Calculations on LiNbO3-type MgO3Ti (R3c, #161) (+2% axial strain in the [11-20] direction) with GGA-PBEsol (remark: without LO-TO splitting) yield an ω_max(Γ) of 775 cm⁻¹. In the lab, unstrained MgO3Ti (R-3) shows a highest zone-centre phonon of 714 cm⁻¹ (powder, 293 K, Raman spectroscopy). Calculations on Cu2GaInS2Se2 (Fmm2, #42) with r²SCAN (remark: without LO-TO splitting) yield an ω_max(Γ) of 329 cm⁻¹. With SevenNet-0 (machine-learned potential), we obtain for Ge8Pb3Sn (Pmm2, #25) (remark: doubtful: it relaxed to a cell whose proportions differ from the given one's by over 8%; without LO-TO splitting) an ω_max(Γ) of 210 cm⁻¹. With GGA-PBEsol, we obtain for Ag2Cs2SeTe (P4mm, #99) (remark: without LO-TO splitting) an ω_max(Γ) of 124 cm⁻¹. With r²SCAN, we obtain for CrLi8 (I4/mmm) (on the lattice of CrAu8) (remark: without LO-TO splitting) an ω_max(Γ) of 378 cm⁻¹. With PET-MAD-S 1.6 (machine-learned potential), we obtain for Fr2AgScBr2Cl4 (I4/mmm) (remark: without LO-TO splitting) an ω_max(Γ) of 273 cm⁻¹. With rev-vdW-DF2, we obtain for Al3GaP3Sb (P3m1, #156) (remark: without LO-TO splitting) an ω_max(Γ) of 432 cm⁻¹. With PET-OMat-S+D3(BJ) (machine-learned potential), we obtain for AuClS2 (C2221, #20) (lattice fixed to that of AuS2Br) (remark: without LO-TO splitting) an ω_max(Γ) of 640 cm⁻¹. With PET-MAD-S 1.6 (machine-learned potential), we obtain for S3Se2Zn5 (R-3m, #166) (remark: without LO-TO splitting) an ω_max(Γ) of 292 cm⁻¹. With DFT-LDA, we obtain for Cu2Si (Fm-3m, #225) (remark: without LO-TO splitting) an ω_max(Γ) of 347 cm⁻¹. With BEEF-vdW, we obtain for B19 MoRh (Pmma) (+2.4% uniaxial strain along [010]) (remark: without LO-TO splitting) an ω_max(Γ) of 211 cm⁻¹. With GGA-PBEsol, we obtain for Ag2Ge2ScY (P3m1, #156) (remark: without LO-TO splitting) an ω_max(Γ) of 230 cm⁻¹. Calculations on OSr (P63/mmc, #194) with PET-OMAD-S (machine-learned potential) (remark: without LO-TO splitting) yield an ω_max(Γ) of 315 cm⁻¹. When OSr (Fm-3m) is measured, the highest zone-centre phonon is 227 cm⁻¹ (infrared dielectric response). With vdW-DF3-opt1, we obtain for As2CsMg4P (P4/mmm, #123) (under 3 GPa pressure) (remark: without LO-TO splitting) an ω_max(Γ) of 333 cm⁻¹. Calculations on Cs2SrCaI6 (Fm-3m) with PET-MAD-S 1.6 (machine-learned potential) (remark: without LO-TO splitting) yield an ω_max(Γ) of 180 cm⁻¹. Calculations on Au4Cu2Ni (I4/mmm, #139) with EAM (force field) (remark: without LO-TO splitting) yield an ω_max(Γ) of 215 cm⁻¹. With SevenNet-l3i5 (machine-learned potential), we obtain for Au2Cu2Mo (P-3m1, #164) (remark: without LO-TO splitting) an ω_max(Γ) of 232 cm⁻¹. With r²SCAN+D3(BJ)-ATM, we obtain for tetragonal MoO4Sr (remark: without LO-TO splitting) an ω_max(Γ) of 905 cm⁻¹. Experiment gives it a highest zone-centre phonon of 888 cm⁻¹ (spontaneous Raman). With SevenNet-0 (machine-learned potential), we obtain for AuNb (Pmma, #51) (remark: without LO-TO splitting) an ω_max(Γ) of 177 cm⁻¹. With rev-vdW-DF2, we obtain for LaYInAl (F-43m) (on the lattice of LaYInZn) (remark: without LO-TO splitting) an ω_max(Γ) of 205 cm⁻¹. With PET-MAD-S 1.6 (machine-learned potential), we obtain for SrAgZn2Sn (Imm2) (remark: without LO-TO splitting) an ω_max(Γ) of 180 cm⁻¹. Calculations on Ag2AsPSr2 (P-6m2, #187) with r²SCAN (remark: without LO-TO splitting) yield an ω_max(Γ) of 215 cm⁻¹. With PET-OMat-S (machine-learned potential), we obtain for Ga4HgSSb4 (R3m, #160) (lattice fixed to that of HgIn4Sb4S) (remark: without LO-TO splitting) an ω_max(Γ) of 265 cm⁻¹. With GGA-PBEsol, we obtain for LiYTe2 (R-3m) (remark: without LO-TO splitting) an ω_max(Γ) of 226 cm⁻¹.